First-principles data

| Formula | Symmetry | Case | Method | Remark | Result | experiment |
|---|---|---|---|---|---|---|
| hafnium molybdenum nitride HfMoN2 | P-6m2, #187 | biaxially strained by +2% in the (0001) plane | DFT (PBE) | - | lowest zone-center optical phonon frequency (negative if imaginary) 29.18 cm⁻¹ | - |
| T2 phase W5B2Si | - | - | DFT (r2SCAN) | doubtful: it includes the strain energy of another functional's geometry | formation energy -0.27 eV per atom | - |
| orthorhombic tridymite (SiO2) | C222_1, #20 | - | DFT (r2SCAN) | - | calculated electronic band gap 6.22 eV | SiO2 (phase not stated): band gap 9.0 eV (indirect) |
| NiPdMn2Co4O8 | C2/m, #12 | - | DFT (PBE) | - | ρ_calc 6.440 g/cm3; mean NN distance 1.902 Å; lattice constant a 9.870 Å; unit cell dimension b 5.750 Å; c-axis length 6.676 Å; angle β between the conventional lattice vectors a and c 119.6 degrees | - |
| Au-Sn compound AuSn2 | Fm-3m, #225 | - | PET-OMAD-S (machine-learned potential) | - | V/N 24.8 Å^3/atom | AuSn2 (Pbca): volume 23.72 Å³/atom (diffraction) |
| Sc2InN3 | P-3m1 | - | hybrid DFT (HSE06) | - | calculated electronic band gap 1.48 eV | - |
| hafnium platinum selenide HfPtSe4 | P-3m1, #164 | biaxially strained by -2.25% in the (0001) plane | DFT (PBE) | doubtful: so small a gap may close between the k-points | calculated electronic band gap 0.03 eV | - |
| MnNiTe2 | R3m | - | MACE-MPA-0 (machine-learned potential) | doubtful: it includes the strain energy of another functional's geometry | formation energy -0.19 eV per atom | - |
| Fe-Co-Sn compound FeCoSn2 | P6/mmm, #191 | biaxially strained by +3.6% in the (0001) plane | r2SCAN+rVV10 | - | magnetization M 0.95 μB/atom | - |
| clausthalite (PbSe) | - | - | GFN1-xTB (tight binding) | - | V/N 26.0 Å^3/atom | volume 28.45 Å³/atom (120 K, diffraction) |
| polar orthorhombic HfO2 | Pca2_1, #29 | biaxially strained by +3% in the (001) plane | DFT (LDA) | - | calculated lowest direct bandgap 4.369 eV | unstrained HfO2 (phase not stated): smallest direct gap 5.9 eV |
| DyTlSeTe | R3m | - | MACE-MPA-0 (machine-learned potential) | without LO-TO splitting | highest optical phonon frequency at Γ 141 cm⁻¹ | - |
| Zr2TiN3 | C2/m | -1.6% uniaxial strain along [010] | PET-MAD-S 1.6 (machine-learned potential) | - | V/N 11.2 Å^3/atom | - |
| ordered Zr0.5Ti0.5O2 | P2/c, #13 | biaxially strained by +2.4% in the (001) plane | hybrid DFT (HSE06) | - | calculated lowest direct bandgap 4.111 eV | unstrained Zr0.5Ti0.5O2 (alloy, Pbcn): band gap 3.65 eV (diffuse reflectance at room temperature) |
| strontium aluminum titanium oxide SrAl2TiO6 | R32, #155 | - | DFT (r2SCAN) | - | formation energy -3.12 eV per atom | - |
| Na6Cl5I | Cmmm, #65 | +1.5% (001) biaxial strain, out-of-plane dimension fixed | HSE06@PBE | - | calculated electronic band gap 5.60 eV | - |
| W3MoS5Se3 | Pm | - | DFT (LDA) | doubtful | me* 0.81 m0 | - |
| indium yttrium aluminum nitride In2YAl3N6 | Cm, #8 | biaxially strained by +1% in the (001) plane | PET-OMat-S (machine-learned potential) | - | V/N 13.6 Å^3/atom | - |
| LiMnPO4 | Pnma | +2.4% biaxial strain in the (001) plane | PET-OMat-S (machine-learned potential) | - | strain-induced change in total energy 6.751 meV atom⁻¹; mean in-plane normal stress in the tension-positive convention 3.934 GPa | - |
| yttrium aluminum nitride YAlN2 | P-4m2, #115 | - | GW (G0W0 from PBE) | - | calculated electronic band gap 1.61 eV | - |
| half-Heusler ScNiSb | - | - | PET-OMAD-S (machine-learned potential) | - | bulk elastic modulus 108 GPa | - |
| Ge5O6 | P2_1/c, #14 | - | rev-vdW-DF2 | - | hole conductivity effective mass (directional harmonic mean) 0.987 m0 | - |
| Si3CO8 | C2, #5 | +1.5% (001) biaxial strain, out-of-plane dimension fixed | GLLB-SC | - | me* 0.57 m0 | - |
| hafnium telluride HfTe2 | P-3m1, #164 | uniaxially strained by -1.2% along [0001] | PBE+D3(BJ) | without LO-TO splitting | highest optical phonon frequency at Γ 186 cm⁻¹ | - |
| cesium copper fluoride Cs2CuF6 | Fm-3m, #225 | uniaxially strained by -1% along [111] | vdW-DF-cx | - | electronic density of states near the Fermi level (within about 0.2 eV) 0.948 states/eV per atom; maximum site-projected spin moment 0.000 μB | - |
| Hf2CSi | R-3m | at 2 GPa | DFT (LDA) | - | electronic density of states near the Fermi level (within about 0.2 eV) 0.351 states/eV per atom | - |
| NaCsGeCl6 | F-43m, #216 | - | HSE06@PBE | - | calculated lowest direct bandgap 2.798 eV | - |
| InS | - | sheet, +2.4% uniaxial strain along a shortest lattice vector, other dimensions held | PBE+D3(BJ)+SOC | - | strain-induced change in total energy 3.344 meV atom⁻¹; in-plane uniaxial stress (+ tensile, − compressive) 1.312 N/m | - |
| monoclinic ZrO2 | P2_1/c, #14 | biaxially strained by +0.75% in the (001) plane | AM05 | - | calculated electronic band gap 3.57 eV | unstrained ZrO2 (P21/c): band gap 5.5 eV |
| BiSbSe2Te | - | nanosheet, +2.25% in-plane biaxial strain | DFT (PBEsol) | - | lowest zone-center optical phonon frequency (negative if imaginary) 46.43 cm⁻¹ | - |
| SnSi5C6 | P3m1 | +2.4% biaxial strain in the (0001) plane | DFT (PBE) | - | me* 0.40 m0 | - |
| SrCaHfTaO6 | I-4, #82 | - | DFT (r2SCAN) | - | electronic density of states near the Fermi level (within about 0.2 eV) 0.242 states/eV per atom | - |